First-principles data

formula  symmetry  case  theory  remark  result  experimental value
LuGaO3  I4/mcm, No. 140  -  PBE  -  crystal density 8.870 g/cc; mean nearest-neighbour (NN) spacing 2.014 angstrom; a-axis lattice constant 5.383 angstrom; c 7.564 angstrom; mean bond length between the Ga site and its 6 nearest neighbours 1.962 angstrom  LuGaO3 (phase not stated): density 8.8 g/cm³
SnC  P63mc, No. 186  -  PBE  -  crystal density 6.606 g/cc; mean nearest-neighbour (NN) spacing 2.200 angstrom; a-axis lattice constant 3.594 angstrom; c 11.75 angstrom; mean bond length between the Sn site and its 4 nearest neighbours 2.202 angstrom  -
Ge3Hf3N8  P-6  -  PBEsol  -  crystal density 7.079 g/cc; mean nearest-neighbour (NN) spacing 1.902 angstrom; a-axis lattice constant 8.500 angstrom; c 3.245 angstrom; mean bond length between the Hf site and its 4 nearest neighbours 2.018 angstrom  -
2H-WS2  -  -  rVV10  -  crystal density 7.393 g/cc; mean nearest-neighbour (NN) spacing 2.440 angstrom; a-axis lattice constant 3.213 angstrom; c 12.46 angstrom; mean bond length between the S site and its 3 nearest neighbours 2.440 angstrom  density 7.51 g/cm³, a = 3.159 Å (synchrotron powder XRD)
AuGaSSe  R3m, No. 160  -  PBE+D3(BJ)  -  crystal density 6.704 g/cc; mean nearest-neighbour (NN) spacing 2.366 angstrom; a-axis lattice constant 4.095 angstrom; c 19.33 angstrom; mean bond length between the Ga site and its 4 nearest neighbours 2.475 angstrom  -
AuAlAsCl  P3m1  -  rev-vdW-DF2  -  crystal density 5.075 g/cc; mean nearest-neighbour (NN) spacing 2.516 angstrom; a-axis lattice constant 4.298 angstrom; c 6.836 angstrom; mean bond length between the Al site and its 4 nearest neighbours 2.616 angstrom  -
Ru4GeSi3  R3, No. 146  -  PBEsol  -  crystal density 8.823 g/cc; mean nearest-neighbour (NN) spacing 2.396 angstrom; a-axis lattice constant 6.658 angstrom; c 8.254 angstrom; mean bond length between the Ru site and its 13 nearest neighbours 2.704 angstrom  -
PtAl3  C2/m  -  PBEsol  -  crystal density 7.535 g/cc; mean nearest-neighbour (NN) spacing 2.575 angstrom; a-axis lattice constant 8.661 angstrom; cell length b 3.093 angstrom; c 4.589 angstrom; interaxial angle β in the conventional cell 98.29 deg  -
HfZrNb2Si4  Pmm2, No. 25  -  r2SCAN  -  crystal density 6.950 g/cc; mean nearest-neighbour (NN) spacing 2.627 angstrom; a-axis lattice constant 3.662 angstrom; cell length b 7.533 angstrom; c 4.918 angstrom; mean bond length between the Nb site and its 10 nearest neighbours 2.805 angstrom  -
Pb2SeTe  R-3m  -  PBEsol  -  crystal density 8.369 g/cc; mean nearest-neighbour (NN) spacing 3.102 angstrom; a-axis lattice constant 4.434 angstrom; c 21.71 angstrom; mean bond length between the Pb site and its 6 nearest neighbours 3.136 angstrom  -
CdBi4Te7  P-3m1, No. 164  -  rev-vdW-DF2  -  crystal density 7.587 g/cc; mean nearest-neighbour (NN) spacing 3.089 angstrom; a-axis lattice constant 4.420 angstrom; c 23.82 angstrom; mean bond length between the Cd site and its 6 nearest neighbours 3.044 angstrom  -
fcc Au  -  -  LDA  -  crystal density 19.80 g/cc; mean nearest-neighbour (NN) spacing 2.859 angstrom; a-axis lattice constant 4.043 angstrom; mean bond length between the Au site and its 12 nearest neighbours 2.859 angstrom  density 19.29 g/cm³ (fcc, 293 K), a = 4.078 Å (fcc, 298 K)
columbite-type SnO2  -  -  PBEsol  -  crystal density 6.970 g/cc; mean nearest-neighbour (NN) spacing 2.043 angstrom; a-axis lattice constant 4.748 angstrom; cell length b 5.757 angstrom; c 5.254 angstrom; mean bond length between the Sn site and its 6 nearest neighbours 2.077 angstrom  a = 4.714, b = 5.727, c = 5.214 Å (powder, X-ray diffraction, on the paper's own axes); SnO2 (P42/mnm): density 7 g/cm³ (288 to 298 K)
FePt3B2  Fmm2, No. 42  -  PBE  -  crystal density 15.51 g/cc; mean nearest-neighbour (NN) spacing 2.321 angstrom; a-axis lattice constant 4.887 angstrom; cell length b 7.779 angstrom; c 7.467 angstrom; mean bond length between the Pt site and its 15 nearest neighbours 2.734 angstrom  -
ZrSe2  P-3m1, No. 164  -  PBE+D3(BJ)  -  crystal density 5.700 g/cc; mean nearest-neighbour (NN) spacing 2.682 angstrom; a-axis lattice constant 3.732 angstrom; c 6.018 angstrom; mean bond length between the Zr site and its 6 nearest neighbours 2.682 angstrom  density 5.47 g/cm³, a = 3.771, c = 6.148 Å (CdI2 type)
MgCd3Te4  Amm2, No. 38  -  PBE  -  crystal density 5.057 g/cc; mean nearest-neighbour (NN) spacing 2.843 angstrom; a-axis lattice constant 4.666 angstrom; cell length b 9.319 angstrom; c 13.17 angstrom; mean bond length between the Te site and its 4 nearest neighbours 2.854 angstrom  -
α-AlF3  -  -  PBEsol  -  crystal density 3.155 g/cc; mean nearest-neighbour (NN) spacing 1.817 angstrom; a-axis lattice constant 4.934 angstrom; c 12.58 angstrom; mean bond length between the Al site and its 6 nearest neighbours 1.817 angstrom  density 3.1 g/cm³ (trigonal), a = 4.925, c = 12.448 Å (diffraction)
rock-salt SrS  Fm-3m  -  PBE  -  crystal density 3.567 g/cc; mean nearest-neighbour (NN) spacing 3.031 angstrom; a-axis lattice constant 6.063 angstrom; mean bond length between the Sr site and its 6 nearest neighbours 3.031 angstrom  density 3.7 g/cm³ (cubic, 288 K), a = 6.02 Å (cubic)
TaMo3  Cmmm, No. 65  -  r2SCAN  -  crystal density 12.01 g/cc; mean nearest-neighbour (NN) spacing 2.723 angstrom; a-axis lattice constant 3.184 angstrom; cell length b 4.541 angstrom; c 8.969 angstrom; mean bond length between the Ta site and its 8 nearest neighbours 2.783 angstrom  -
ScZn2  I4/mmm, No. 139  -  PBEsol  -  crystal density 5.927 g/cc; mean nearest-neighbour (NN) spacing 2.712 angstrom; a-axis lattice constant 3.012 angstrom; c 10.85 angstrom; mean bond length between the Zn site and its 14 nearest neighbours 2.961 angstrom  -
Zn2CdSnO4  P4mm, No. 99  -  PBE  -  crystal density 5.532 g/cc; mean nearest-neighbour (NN) spacing 2.099 angstrom; a-axis lattice constant 3.993 angstrom; c 8.019 angstrom; mean bond length between the Zn site and its 4 nearest neighbours 2.053 angstrom  -
Cd2BeS2Se  P3m1, No. 156  -  PBE  -  crystal density 4.505 g/cc; mean nearest-neighbour (NN) spacing 2.387 angstrom; a-axis lattice constant 3.985 angstrom; c 10.10 angstrom; mean bond length between the Be site and its 4 nearest neighbours 2.327 angstrom  -
K2CoSe2  Ibam, No. 72  collinear AFM, moments changing sign from one (010) plane to the next  PBEsol  -  crystal density 3.583 g/cc; mean nearest-neighbour (NN) spacing 2.731 angstrom  -
L10 FeNi  -  -  PBEsol  -  crystal density 8.824 g/cc; mean nearest-neighbour (NN) spacing 2.473 angstrom; a-axis lattice constant 2.473 angstrom; c 3.525 angstrom; shortest distance between nickel and a neighbouring atom 2.473 angstrom  a = 2.533, c = 3.582 Å (tetrataenite, X-ray diffraction); FeNi (tetrataenite, P4/mmm): density 8.28 g/cm³
AsBNP  P3m1  -  PBEsol  -  crystal density 3.951 g/cc; mean nearest-neighbour (NN) spacing 1.774 angstrom; a-axis lattice constant 3.033 angstrom; c 6.896 angstrom; mean bond length between the As site and its 3 nearest neighbours 2.068 angstrom  -
pyrophanite (MnTiO3)  R-3, No. 148  -  r2SCAN  not the ground state  crystal density 4.635 g/cc; mean nearest-neighbour (NN) spacing 1.930 angstrom; a-axis lattice constant 5.139 angstrom; c 14.17 angstrom; mean bond length between the Mn site and its 6 nearest neighbours 2.173 angstrom  density 4.54 g/cm³ (pyrophanite), a = 5.155, c = 14.18 Å (pyrophanite, ilmenite type, 298 K, X-ray diffraction)
Sn  Pm-3m, No. 221  -  r2SCAN  -  crystal density 6.893 g/cc; mean nearest-neighbour (NN) spacing 3.058 angstrom; a-axis lattice constant 3.058 angstrom; mean bond length between the Sn site and its 6 nearest neighbours 3.058 angstrom  Sn (white tin, I41/amd): density 7.29 g/cm³ (288 K)
W2MoHfS8  P3m1, No. 156  -  PBE+D3(BJ)  -  crystal density 6.813 g/cc; mean nearest-neighbour (NN) spacing 2.440 angstrom; a-axis lattice constant 3.236 angstrom; c 24.15 angstrom; mean bond length between the Hf site and its 6 nearest neighbours 2.491 angstrom  -
Ge-IV  -  -1.5% (110) biaxial strain  r2SCAN  -  crystal density 5.840 g/cc; mean nearest-neighbour (NN) spacing 2.423 angstrom; minimum first-shell coordination distance d_min of Ge 2.422 angstrom; largest Ge–ligand distance in the first coordination shell 2.506 angstrom; strain perpendicular to the (110) plane 0.822 %  Ge (δ, cubic, Ia-3): density 5846 kg/m³, or 5.846 g/cm³ (metastable, decompressed from high pressure)
TiNbAlC  P-6m2, No. 187  P-6m2 ordering, 33% unlike pairs  PBEsol  -  crystal density 5.366 g/cc; mean nearest-neighbour (NN) spacing 2.304 angstrom  -
Al2SeS  P3m1, No. 156  -  r2SCAN+D3(BJ)  -  crystal density 2.949 g/cc; mean nearest-neighbour (NN) spacing 2.373 angstrom; a-axis lattice constant 3.646 angstrom; c 32.28 angstrom; mean bond length between the Al site and its 4 nearest neighbours 2.423 angstrom  -
Y3GaO6  R3, No. 146  -  PBEsol  -  crystal density 5.548 g/cc; mean nearest-neighbour (NN) spacing 2.087 angstrom; a-axis lattice constant 5.573 angstrom; c 14.44 angstrom; mean bond length between the Ga site and its 6 nearest neighbours 2.043 angstrom  -